Computed values

r²SCAN predicts that B6CeFe2 (space group Immm) has a V/N of 9 Å3/atom.
r²SCAN predicts that CeRhSi (space group Pnma) has a V/N of 18 Å3/atom.
GGA-PBE gives AlHfTaO6 (space group Fdd2) a V/N of 13 Å3/atom.
r²SCAN gives CsPdMoF<sub>6</sub> (space group Imma) a V/N of 18 Å3/atom.
r²SCAN gives CeSn<sub>3</sub> (space group Pm-3m) a V/N of 27 Å3/atom. Experiment gives CeSn3 (Pm-3m) a volume of 26.14 Å³/atom (diffraction).
r²SCAN+rVV10 gives Tl<sub>3</sub>NbSe<sub>4</sub> (space group I-43m) a V/N of 30 Å3/atom.
r²SCAN predicts that MgZr<sub>2</sub>Tl (space group P4/mmm) has a V/N of 22 Å3/atom.
GGA-PBE predicts that GaAl<sub>3</sub>O<sub>6</sub> (space group P2) has a V/N of 9 Å3/atom.
HSE06+D3 gives LuOBr (space group R-3m) a V/N of 19 Å3/atom. In the lab, LuOBr (P4/nmm) shows a volume of 19.73 Å³/atom (293 K, diffraction).
r²SCAN predicts that BeSi2B2 (space group P-4m2) has a V/N of 11 Å3/atom.
r²SCAN gives CFe2SiU (space group Cmcm) a V/N of 14 Å3/atom.
r²SCAN gives RbIn<sub>2</sub>SbO<sub>6</sub> (space group P1) a V/N of 18 Å3/atom.